DFT results

| Compound | Symmetry | System | Functional | Volume [Å³ per atom] | expt. |
|---|---|---|---|---|---|
| C26H12Se8 | #2 | - | r2SCAN+D3(BJ) | 13.7 | - |
| RbLi2BrCl2 | #71 | uniaxially strained by -0.8% along [010] | r2SCAN+rVV10 | 23.8 | - |
| C6H8N2O2 | #14 | - | HSE06+D3(BJ) | 8.7 | volume 9.13 Å³/atom (100 K, diffraction) |
| Ba2RuAu | #160 | - | PBEsol | 36.6 | - |
| MgAg2GeTe4 | Fmm2 | - | HSE06 | 32.1 | - |
| Ca4ZnCu5Ga2 | #38 | - | PET-OMAD-S (machine-learned potential) | 17.5 | - |
| Ta2VFe3 | R-3m | +1.5% biaxial strain in the (0001) plane | vdW-DF2 | 14.3 | - |
| NiWSb2 | #194 | - | r2SCAN+rVV10 | 18.5 | - |
| Cu2ZnGeS2Se2 | #42 | - | PBEsol | 19.8 | - |
| LaAu2Cu2 | #139 | - | HSE06 | 20.2 | - |
| BeZn2Se2Te | #156 | - | SevenNet-l3i5 (machine-learned potential) | 23.5 | - |
| CePt2Zn3 | P6/mmm | -2% biaxial strain in the (0001) plane | MACE-MPA-0 (machine-learned potential) | 17.4 | - |
| C3I3N3 | #167 | - | r2SCAN+D3(BJ) | 22.1 | - |
| aluminum | #191 | - | PET-MAD-S 1.6 (machine-learned potential) | 18.4 | Al (Fm-3m): volume 16.41 Å³/atom (diffraction) |
| RhPdIn2 | #225 | - | rVV10 | 17.9 | - |
| O3-NaTiO2 | - | - | PBEsol | 10.4 | - |